DFT results

| Formula | Symmetry | Case | Theory | Remark | Result | measured |
|---|---|---|---|---|---|---|
| ZnSnO3 | R3m | -1.2% biaxial strain in the (0001) plane | LDA | - | ΔE vs. the undeformed cell 1.937 meV atom⁻¹; average in-plane normal stress (+ tensile, − compressive) -2.027 GPa | - |
| ZrSeTe | - | two-dimensional structure, strained -2% along both in-plane axes | MS2 | doubtful | work function Φ 5.04 eV | - |
| LiAsF4 | C2/m, No. 12 | - | r²SCAN+D3(BJ) | - | bulk elastic modulus 32 GPa | - |
| Ba2ZrPbO6 | P4/mmm | - | GLLB-SC | - | me* 0.27 m0 | - |
| Mn | I-43m, No. 217 | - | GGA-PBE | doubtful | calculated band-gap energy 0.00 eV | band gap = 0 eV (α, a metal, no gap) |
| BiSbTe3 | Cm, No. 8 | Cm ordering, 41% unlike pairs | PET-OMat-S+D3(BJ) (machine-learned potential) | - | enthalpy of formation -0.18 eV per atom | - |
| rhombohedral BiAlO3 | R3c | at 2.5 GPa, started as P1 | PET-OMAD-S (machine-learned potential) | - | atomic volume 10.8 A^3/atom | - |
| PtAgRu3 | R3m | - | PET-OMAD-S (machine-learned potential) | without LO-TO splitting | highest Γ-point phonon frequency 266 cm⁻¹ | - |
| ordered Sc0.625Al0.375N | P2/m, No. 10 | Pm ordering, 46% unlike pairs | GGA-PBE | - | relative energy taking the Pm atomic ordering with 33% unlike-species pairs as zero 6.455 meV atom⁻¹ | - |
| ordered BiScSe1.5Te1.5 | Cm, No. 8 | at 3 GPa | PBE+D3(BJ) | - | calculated minimum direct band gap 0.210 eV | - |
| cubic ZnS | - | - | GGA-PBE | - | calculated minimum direct band gap 2.215 eV | band gap = 3.68 eV (cubic, 298 K) |
| LaAlO3 | Imma, No. 74 | - | r²SCAN | - | atomic volume 10.9 A^3/atom | LaAlO3 (Pm-3m): volume = 11.11 Å³/atom (diffraction) |